Simulation summary

TaNbO4 (Cmmm), at 12 gigapascals / DFT (PBE) / a: 6.930 Å / b-axis lattice constant: 6.940 Å / lattice parameter c: 2.856 Å / ρ_calc: 8.169 g/cm³ / mean nearest-neighbour (NN) spacing: 1.992 Å / minimum distance from Nb to its nearest neighbors: 2.000 Å
V2Se5 (I4/mmm), at 4 GPa / DFT (PBEsol) / a: 6.385 Å / lattice parameter c: 10.47 Å / ρ_calc: 3.866 g/cm³ / mean nearest-neighbour (NN) spacing: 2.251 Å / minimum distance from Se to its nearest neighbors: 2.187 Å / distance from selenium to the furthest atom in its first coordination sphere: 2.298 Å
Ti6AlSiC4 (P-6m2), under uniaxial strain of -1% in the [1-100] direction / DFT (PBE) / a: 3.055 Å / lattice parameter c: 18.22 Å / ρ_calc: 4.377 g/cm³ / mean nearest-neighbour (NN) spacing: 2.211 Å / minimum distance from Si to its nearest neighbors: 2.706 Å / distance from silicon to the furthest atom in its first coordination sphere: 2.709 Å [experiment: unstrained Ti3Si0.5Al0.5C2 (alloy, P63/mmc): density = 4.35 g/cm³ (polycrystal, 298 K)]
orthorhombic tridymite (silicon(IV) oxide) (C2221), under uniaxial strain of +0.5% in the [100] direction / DFT (PBE) / a: 5.058 Å / b-axis lattice constant: 8.904 Å / lattice parameter c: 8.391 Å / ρ_calc: 2.112 g/cm³ / mean nearest-neighbour (NN) spacing: 1.621 Å / minimum distance from Si to its nearest neighbors: 1.616 Å [experiment: SiO2 (C2221): a = 5.034, b = 8.755, c = 8.212 Å (diffraction, on the paper's own axes); unstrained SiO2 (α-tridymite, C2221): density = 2.26 g/cm³]
Sr4CoMoO8 (Cmmm) / PBE+U / a: 5.605 Å / b-axis lattice constant: 12.77 Å / lattice parameter c: 5.603 Å
Si2GeO6 (C222), +1.5% biaxial strain parallel to (001) / DFT (PBEsol) / a: 5.220 Å / b-axis lattice constant: 9.183 Å / lattice parameter c: 5.562 Å / ρ_calc: 2.800 g/cm³ / mean nearest-neighbour (NN) spacing: 1.634 Å / minimum distance from Ge to its nearest neighbors: 1.734 Å
Ti2Ga (P63/mmc) / DFT (PBE) / a: 4.531 Å / lattice parameter c: 5.471 Å / ρ_calc: 5.650 g/cm³ / mean nearest-neighbour (NN) spacing: 2.656 Å [experiment: a = 4.514 Å (B8_2 (Ni2In type))]
HfN (P63/mmc), at 15 GPa / DFT (PBEsol) / a: 3.070 Å / lattice parameter c: 5.296 Å / ρ_calc: 14.79 g/cm³ / mean nearest-neighbour (NN) spacing: 2.212 Å / minimum distance from Hf to its nearest neighbors: 2.212 Å / distance from hafnium to the furthest atom in its first coordination sphere: 2.212 Å [experiment: HfN (cubic, Fm-3m) at ambient pressure: density = 13.8 g/cm³ (298 K)]